DFT results

DFT (r2SCAN) gives the (112̄0) facet of C₂Mo₃N₂Ta [P6̄m2, no. 187] (5.8 Å thick film) a surface energy of 2.98 J/m2.
BLYP+SOC predicts that the (001) facet of Mn-Fe-Ni compound MnFe₃Ni₂ [C2/m, no. 12] (5.2 Å thick film) has a work function of 4.28 eV.
DFT (r2SCAN) gives AsNbTe [C2/m, no. 12] a density of states within about 0.4 eV of the Fermi level of 0.576 states/eV per atom.
MACE-MPA-0 (machine-learned potential) gives a neutral gallium vacancy (site 4 of 5) in Al₂As₆Ga₅Sb [R3m, no. 160] (vs. pure elements, 42 atoms/cell) a defect formation energy of 2.56 eV.
DFT-PBEsol predicts that the Ti-Ni-Al compound TiNi₂Al₅ [I4/mmm, no. 139] has a density of states within about 0.4 eV of the Fermi level of 0.327 states/eV per atom.
DFT-PBEsol gives the Ti-W-Al-Cu compound Ti₂W₁₀AlCu₃ [Fmm2, no. 42] a bulk modulus of 249 GPa.
DFT-PBEsol predicts that a film, in (100) orientation, of Ni-Au-In compound NiAu₂In (~8 Å slab cut parallel to {110} of the tetragonal parent structure, with Sn occupying the outermost In sites) has a work function of 4.77 eV.
DFT (r2SCAN) gives magnesium tungsten nitride (MgWN₂) [P6₃/mmc, no. 194] a lattice constant a of 2.913 Å, a lattice constant c of 10.56 Å, a density of 10.10 g/cm³, a mean distance to the nearest neighbour of 2.133 Å and a mean distance from W to its 6 nearest neighbours of 2.128 Å. Measurements on it find a = 2.911, c = 10.586 Å (laboratory powder XRD).